First-principles data

| Formula | Symmetry | System | Method | Remark | Result | observed |
|---|---|---|---|---|---|---|
| zinc blende GaN | F-43m | - | DFT (PBEsol) | - | volume 11 Å³ per atom | GaN (P63mc): volume = 11.52 Å³/atom (diffraction) |
| In6GaP4As3 | Cm | neutral As-on-In antisite (site 5 of 6), 42-atom cell | DFT (PBEsol) | doubtful | net spin moment of the cell 0.106 μB; largest spin moment on one atom 0.019 μB | - |
| Mg5 Pd6 Sn1 | P2/m | point defect Au_Pd (next to 7 Mg, 6 Pd and 1 Sn), 1 of 12 replaced | DFT (PBEsol) | - | density of states within about 0.4 eV of the Fermi level 0.372 states/eV per atom | - |
| Ba1 Pd1 S2 | Cmcm | - | optPBE-vdW | - | bulk modulus 43 GPa | - |